* ZrGe11N16 (space group Pm): r²SCANh magnetic moment 0.0 μB/atom
* double perovskite Ba<sub>2</sub>InSbO<sub>6</sub>: r2SCAN E<sub>f</sub> -2.4 eV atom⁻¹
* Ba2Ho(BO3)2Cl (space group P21/m): HSE06 (remark: 4f levels left out) calculated direct gap E<sub>g</sub>^dir 5.98 eV
* BiTaO4 (space group P-1), interstitial Co: the study of a defect (r²SCAN, against HSE06's band edges) ΔE<sub>f</sub> of the defect at midgap under optimal growth conditions for its formation 1.11 eV, interstitial incorporation energy of cobalt from its elemental phase, with the Fermi level at the centre of the band gap 1.10 eV
* Cu24SbP7Se16S16 (space group Cm): r²SCANh calculated electronic band gap 1.2 eV
* La<sub>2</sub>GeS (space group I4<sub>1</sub>/amd, tetragonal): r2SCAN average volume per atom 28 Å3/atom
* Ag2MgSnTe4 (space group I-42m): r2SCAN K<sub>0</sub> 40 GPa
* Fe<sub>4</sub>Rh<sub>3</sub> (space group R-3m, rhombohedral), (10-14) surface: r2SCAN work function φ 4.4 eV
* AgLa3N (space group Pnma): r2SCAN shear modulus of elasticity 25 GPa, Young's modulus 68 GPa
* Be<sub>31</sub>CoO<sub>32</sub> (space group Fmm2, orthorhombic): r²SCAN0 (remark: the magnetic order is undecided) maximum magnetic moment on an individual atom 2.45 Bohr magnetons, volume magnetization μ<sub>0M</sub> 0.08 T
* Nd<sub>2</sub>Ni<sub>5</sub>Rh<sub>5</sub> (space group Pmmm, orthorhombic): r2SCAN E<sub>f</sub> -0.3 eV atom⁻¹
* SmOF (samarium oxyfluoride) (space group R-3m, rhombohedral): r2SCAN crystal density 7.23 g/cm^3, E<sub>hull</sub> (compound itself excluded from the hull) -50 meV/atom; vs measured: SmOF (phase not stated): density = 7.17 g/cm³
* TaNb<sub>4</sub>W<sub>4</sub> (space group I4/mmm, tetragonal): r2SCAN average volume per atom 17 Å3/atom
* monoclinic hafnium oxide, Mo<sub>Hf</sub>: the study of a defect in HSE06 (with r²SCAN's lattice and size correction) donor level below the CBM (HSE06) 3.19 eV, HSE06 acceptor ionisation energy of the defect, measured from the top of the valence band 3.85 eV, deepest defect level from the nearest band edge (HSE06) 2.52 eV
* Ag32Se32Sn7Tc (space group Cm): r²SCAN+rVV10 K<sub>0</sub> 43 GPa
* V<sub>2</sub>WCr (space group Fm-3m, cubic): r2SCAN average volume per atom 14 Å3/atom
* AlS (aluminum monosulfide) (space group R3m, rhombohedral): r2SCAN crystal density 2.16 g/cm^3, E<sub>hull</sub> (compound itself excluded from the hull) 18 meV/atom, cohesive energy 4.29 eV atom⁻¹
* cubic lutetium oxide, non-spin-polarized: r2SCAN average volume per atom 14 Å3/atom; vs measured: Lu2O3 (Ia-3): volume = 14.04 Å³/atom (diffraction)
* B2 ruthenium monosilicide: PBEsol crystal density 8.70 g/cm^3, E<sub>hull</sub> (compound itself excluded from the hull) -78 meV/atom, total density of states (TDOS) at E<sub>F</sub> 0.13 per eV per atom; vs measured: density = 8.5 g/cm³ (β, B2)
* Hf<sub>3</sub>SnN<sub>2</sub> (space group P6<sub>3</sub>/mmc, hexagonal), (10-12) surface: r2SCAN work function φ 3.6 eV
* Zr3GeSi (space group Cmmm), (131) surface: r2SCAN γ<sub>surf</sub> 1.9 J m-2
* Lu<sub>3</sub>Ni<sub>8</sub>Al (space group P6<sub>3</sub>/mmc, hexagonal): r2SCAN shear modulus of elasticity 59 GPa, Young's modulus 158 GPa
* Hg<sub>2</sub>ZnS<sub>3</sub> (space group Cc, monoclinic): r²SCAN+rVV10 proportion of the equilibrium particle surface occupied by the dominant facet type 33 %, equilibrium morphology sphericity 0.91
* Nb3Te (space group Pm-3n): r²SCAN+rVV10 crystal density 9.30 g/cm^3, E<sub>hull</sub> (compound itself excluded from the hull) 0 meV/atom, cohesive energy 5.97 eV atom⁻¹, total density of states (TDOS) at E<sub>F</sub> 0.50 per eV per atom
* RhCd<sub>7</sub>Zn<sub>8</sub>Sn<sub>16</sub>Sb<sub>32</sub> (space group P-4, tetragonal): r²SCAN+rVV10 E<sub>f</sub> -0.1 eV atom⁻¹
* PaIr3 (space group Pm-3m): r2SCAN crystal density 20.00 g/cm^3, E<sub>hull</sub> (compound itself excluded from the hull) -222 meV/atom, cohesive energy 7.83 eV atom⁻¹, total density of states (TDOS) at E<sub>F</sub> 0.42 per eV per atom
* BaNi4O8 (space group R-3m): r²SCAN+U E<sub>f</sub> -1.2 eV atom⁻¹
* BaTi<sub>4</sub>O<sub>9</sub> (barium tetratitanate) (space group Pmmn, orthorhombic): HSE06 calculated direct gap E<sub>g</sub>^dir 4.68 eV, calculated band gap in the presence of spin-orbit coupling 4.43 eV; vs measured: band gap = 3.7 eV
* Mg3MnTe4 (space group Pmn21): HSE06 calculated electronic band gap 3.3 eV
* TaZn<sub>2</sub> (space group P6<sub>3</sub>/mmc, hexagonal): r2SCAN magnetic moment 0.0 μB/atom
* ZnBeO<sub>2</sub> (space group I-42d, tetragonal), neutral Vac<sub>O</sub>: r2SCAN change in net magnetic moment per vacancy 0.00 Bohr magnetons
* Ti<sub>2</sub>Fe<sub>3</sub>Ir (space group P6<sub>3</sub>/mmc, hexagonal): r2SCAN magnetic moment 0.9 μB/atom